Simulation summary

formula  space group  observed  method  result
DyCuAl  P-62m  -  r2SCAN meta-GGA  Eliashberg coupling constant λ 0.44; proportion of the total e-ph coupling strength λ carried by the three lowest-lying branches 26 %; superconducting transition temperature neglecting 4f magnetic moments 0.49 K; T_c (anisotropic gap, no 4f moments) 0.58 K; McMillan superconducting critical temperature in the absence of 4f moments 0.58 K; superconducting transition temperature from the Allen–Dynes equation without 4f moments 0.59 K
barium platinum silicide BaPtSi3  I4mm, No. 107  electron–phonon coupling constant = 0.5 (BaNiSn3 type), superconducting temperature = 2.25 K (on a polycrystal)  PBEsol with spin–orbit coupling  Eliashberg coupling constant λ 0.46; proportion of the total e-ph coupling strength λ carried by the three lowest-lying branches 20 %; superconducting transition temperature 0.96 K; anisotropic T_c 1.1 K; T_c^McMillan 1.1 K; T_c^AD 1.2 K
La-Mg-Pd compound LaMg2Pd  Cmcm, No. 63  -  r2SCAN meta-GGA  Eliashberg coupling constant λ 0.40; proportion of the total e-ph coupling strength λ carried by the three lowest-lying branches 29 %; superconducting transition temperature 0.19 K; anisotropic T_c 0.24 K; T_c^McMillan 0.22 K; T_c^AD 0.23 K
Zr3SiC  Cmcm, No. 63  -  r2SCAN meta-GGA  Eliashberg coupling constant λ 0.39; proportion of the total e-ph coupling strength λ carried by the three lowest-lying branches 18 %; superconducting transition temperature 0.36 K; anisotropic T_c 0.37 K; T_c^McMillan 0.41 K; T_c^AD 0.42 K
Ta-Pt compound TaPt2  Cmcm, No. 63  -  r2SCAN meta-GGA  Eliashberg coupling constant λ 0.41; proportion of the total e-ph coupling strength λ carried by the three lowest-lying branches 39 %; superconducting transition temperature 0.22 K; anisotropic T_c 0.28 K; T_c^McMillan 0.26 K; T_c^AD 0.27 K
yttrium scandium oxide Y2Sc2O  P4/mmm, No. 123  -  r2SCAN meta-GGA  Eliashberg coupling constant λ 0.55; proportion of the total e-ph coupling strength λ carried by the three lowest-lying branches 39 %; superconducting transition temperature 1.6 K; anisotropic T_c 2.0 K; T_c^McMillan 1.8 K; T_c^AD 1.8 K
full-Heusler SnPd2Sc  -  electron–phonon coupling constant = 0.52 (polycrystal, by McMillan's formula, inverted McMillan formula from Tc and the Debye temperature), superconducting temperature = 2.25 K (BiF3 type)  PBEsol with spin–orbit coupling  Eliashberg coupling constant λ 0.75; proportion of the total e-ph coupling strength λ carried by the three lowest-lying branches 68 %; superconducting transition temperature 2.5 K; anisotropic T_c 2.8 K; T_c^McMillan 2.7 K; T_c^AD 2.8 K
magnesium ruthenium iridium germanide Mg4RuIrGe2  P-6m2, No. 187  -  PBEsol with spin–orbit coupling  Eliashberg coupling constant λ 0.55; proportion of the total e-ph coupling strength λ carried by the three lowest-lying branches 39 %; superconducting transition temperature 1.5 K; anisotropic T_c 2.1 K; T_c^McMillan 1.8 K; T_c^AD 1.8 K
Mg-Ag-Au-Zn compound Mg2AgAu4Zn  P4/mmm, No. 123  -  PBEsol with spin–orbit coupling  Eliashberg coupling constant λ 0.36; proportion of the total e-ph coupling strength λ carried by the three lowest-lying branches 32 %; superconducting transition temperature 0.00 K; anisotropic T_c 0.00 K; electronic specific heat coefficient γ including electron-phonon enhancement 7.3 mJ/(K² mol of formula units); density of states at the Fermi level for both spins 0.28 per eV per atom
Tb-Pt-Ga compound Tb4PtGa12  Im-3m, No. 229  -  r2SCAN meta-GGA  Eliashberg coupling constant λ 0.29; proportion of the total e-ph coupling strength λ carried by the three lowest-lying branches 14 %; superconducting transition temperature neglecting 4f magnetic moments 0.00 K; T_c (anisotropic gap, no 4f moments) 0.00 K; electronic specific heat coefficient γ including electron-phonon enhancement 10 mJ/(K² mol of formula units); density of states at the Fermi level for both spins 0.20 per eV per atom
Sr-Mg-Au-Al compound Sr2MgAu4Al3  P-4m2, No. 115  -  PBEsol with spin–orbit coupling  Eliashberg coupling constant λ 0.60; proportion of the total e-ph coupling strength λ carried by the three lowest-lying branches 39 %; superconducting transition temperature 1.1 K; anisotropic T_c 1.2 K; T_c^McMillan 1.4 K; T_c^AD 1.5 K
Fe-Co compound Fe8Co  I4/mmm, No. 139  -  DFT (PBEsol)  electron-phonon coupling strength in the minority spin channel 0.25; minority-spin transport electron-phonon coupling constant 0.26
vanadium germanide V7Ge  Pm-3, No. 200  -  r2SCAN meta-GGA  Eliashberg coupling constant λ 0.68; proportion of the total e-ph coupling strength λ carried by the three lowest-lying branches 18 %; superconducting transition temperature 6.4 K; anisotropic T_c 7.7 K; T_c^McMillan 6.8 K; T_c^AD 7.0 K
Ti3Mn2Pt  P4/mmm  -  r2SCAN meta-GGA  Eliashberg coupling constant λ 0.11; proportion of the total e-ph coupling strength λ carried by the three lowest-lying branches 41 %; superconducting transition temperature 0.00 K; anisotropic T_c 0.00 K; electronic specific heat coefficient γ including electron-phonon enhancement 3.2 mJ/(K² mol of formula units); density of states at the Fermi level for both spins 0.20 per eV per atom
hafnium germanide HfGe  Fm-3m, No. 225  -  r2SCAN meta-GGA  Eliashberg coupling constant λ 0.22; proportion of the total e-ph coupling strength λ carried by the three lowest-lying branches 58 %; superconducting transition temperature 0.00 K; anisotropic T_c 0.00 K; electronic specific heat coefficient γ including electron-phonon enhancement 1.2 mJ/(K² mol of formula units); density of states at the Fermi level for both spins 0.22 per eV per atom
calcium iridium germanide CaIrGe3  I4mm, No. 107  -  PBEsol with spin–orbit coupling  Eliashberg coupling constant λ 0.47; proportion of the total e-ph coupling strength λ carried by the three lowest-lying branches 41 %; superconducting transition temperature 0.67 K; anisotropic T_c 0.68 K; T_c^McMillan 0.78 K; T_c^AD 0.80 K
ThNiSi  I41md  -  PBEsol with spin–orbit coupling  Eliashberg coupling constant λ 0.64; proportion of the total e-ph coupling strength λ carried by the three lowest-lying branches 31 %; superconducting transition temperature 2.6 K; anisotropic T_c 2.7 K; T_c^McMillan 3.0 K; T_c^AD 3.0 K
hafnium titanium nitride HfTi2N3  Immm, No. 71  -  PBEsol with spin–orbit coupling  Eliashberg coupling constant λ 0.67; proportion of the total e-ph coupling strength λ carried by the three lowest-lying branches 21 %; superconducting transition temperature 7.4 K; anisotropic T_c 7.7 K; T_c^McMillan 8.3 K; T_c^AD 8.5 K
HfZr2C3  P-3m1  -  r2SCAN meta-GGA  Eliashberg coupling constant λ 0.19; proportion of the total e-ph coupling strength λ carried by the three lowest-lying branches 16 %; superconducting transition temperature 0.00 K; anisotropic T_c 0.00 K; electronic specific heat coefficient γ including electron-phonon enhancement 2.1 mJ/(K² mol of formula units); density of states at the Fermi level for both spins 0.13 per eV per atom
barium palladium platinum antimonide BaPdPtSb2  I4/mmm, No. 139  -  PBEsol with spin–orbit coupling  Eliashberg coupling constant λ 0.50; proportion of the total e-ph coupling strength λ carried by the three lowest-lying branches 30 %; superconducting transition temperature 0.65 K; anisotropic T_c 0.75 K; T_c^McMillan 0.76 K; T_c^AD 0.78 K
V3Cu  Cmmm  -  r2SCAN meta-GGA  Eliashberg coupling constant λ 0.63; proportion of the total e-ph coupling strength λ carried by the three lowest-lying branches 35 %; superconducting transition temperature 4.3 K; anisotropic T_c 4.7 K; T_c^McMillan 4.7 K; T_c^AD 4.8 K
molybdenum borocarbide (Mo2BC)  Cmcm, No. 63  superconducting temperature = 7.2 K (orthorhombic, onset)  r2SCAN meta-GGA  Eliashberg coupling constant λ 0.98; proportion of the total e-ph coupling strength λ carried by the three lowest-lying branches 60 %; superconducting transition temperature 9.1 K; anisotropic T_c 14 K; T_c^McMillan 9.9 K; T_c^AD 10 K
niobium nitride Nb5N6  P63/mcm, No. 193  -  r2SCAN meta-GGA  Eliashberg coupling constant λ 1.17; proportion of the total e-ph coupling strength λ carried by the three lowest-lying branches 8 %; superconducting transition temperature 23 K; anisotropic T_c 23 K; T_c^McMillan 23 K; T_c^AD 25 K
zirconium tin boride Zr5Sn3B  P63/mcm, No. 193  -  PBEsol with spin–orbit coupling  Eliashberg coupling constant λ 0.37; proportion of the total e-ph coupling strength λ carried by the three lowest-lying branches 19 %; superconducting transition temperature 0.15 K; anisotropic T_c 0.16 K; T_c^McMillan 0.16 K; T_c^AD 0.17 K
Ta-W compound TaW  Cm, No. 8  -  r2SCAN meta-GGA  Eliashberg coupling constant λ 0.35; proportion of the total e-ph coupling strength λ carried by the three lowest-lying branches 26 %; superconducting transition temperature 0.00 K; anisotropic T_c 0.10 K; electronic specific heat coefficient γ including electron-phonon enhancement 4.2 mJ/(K² mol of formula units); density of states at the Fermi level for both spins 0.66 per eV per atom
HfAsS  Immm, No. 71  -  r2SCAN meta-GGA  Eliashberg coupling constant λ 0.31; proportion of the total e-ph coupling strength λ carried by the three lowest-lying branches 24 %; superconducting transition temperature 0.00 K; anisotropic T_c 0.00 K; electronic specific heat coefficient γ including electron-phonon enhancement 1.5 mJ/(K² mol of formula units); density of states at the Fermi level for both spins 0.16 per eV per atom
titanium arsenide (TiAs)  P63/mmc, No. 194  -  r2SCAN meta-GGA  Eliashberg coupling constant λ 0.19; proportion of the total e-ph coupling strength λ carried by the three lowest-lying branches 16 %; superconducting transition temperature 0.00 K; anisotropic T_c 0.00 K; electronic specific heat coefficient γ including electron-phonon enhancement 2.6 mJ/(K² mol of formula units); density of states at the Fermi level for both spins 0.47 per eV per atom
LaNi2GeAs  P4/nmm  -  r2SCAN meta-GGA  Eliashberg coupling constant λ 0.44; proportion of the total e-ph coupling strength λ carried by the three lowest-lying branches 38 %; superconducting transition temperature 0.47 K; anisotropic T_c 1.1 K; T_c^McMillan 0.55 K; T_c^AD 0.56 K
HoNi2Si2  I4/mmm  -  r2SCAN meta-GGA  Eliashberg coupling constant λ 0.43; proportion of the total e-ph coupling strength λ carried by the three lowest-lying branches 24 %; superconducting transition temperature neglecting 4f magnetic moments 0.65 K; T_c (anisotropic gap, no 4f moments) 0.88 K; McMillan superconducting critical temperature in the absence of 4f moments 0.77 K; superconducting transition temperature from the Allen–Dynes equation without 4f moments 0.78 K
Rh3Pb2Se2  R-3m  -  PBEsol with spin–orbit coupling  Eliashberg coupling constant λ 0.52; proportion of the total e-ph coupling strength λ carried by the three lowest-lying branches 30 %; superconducting transition temperature 0.89 K; anisotropic T_c 0.99 K; T_c^McMillan 1.0 K; T_c^AD 1.1 K
Sc2InN  P63/mmc  -  r2SCAN meta-GGA  Eliashberg coupling constant λ 0.34; proportion of the total e-ph coupling strength λ carried by the three lowest-lying branches 22 %; superconducting transition temperature 0.00 K; anisotropic T_c 0.22 K; electronic specific heat coefficient γ including electron-phonon enhancement 6.9 mJ/(K² mol of formula units); density of states at the Fermi level for both spins 0.55 per eV per atom
Nb-W compound NbW5  Cmmm, No. 65  -  PBEsol with spin–orbit coupling  Eliashberg coupling constant λ 0.21; proportion of the total e-ph coupling strength λ carried by the three lowest-lying branches 18 %; superconducting transition temperature 0.00 K; anisotropic T_c 0.00 K; electronic specific heat coefficient γ including electron-phonon enhancement 6.7 mJ/(K² mol of formula units); density of states at the Fermi level for both spins 0.39 per eV per atom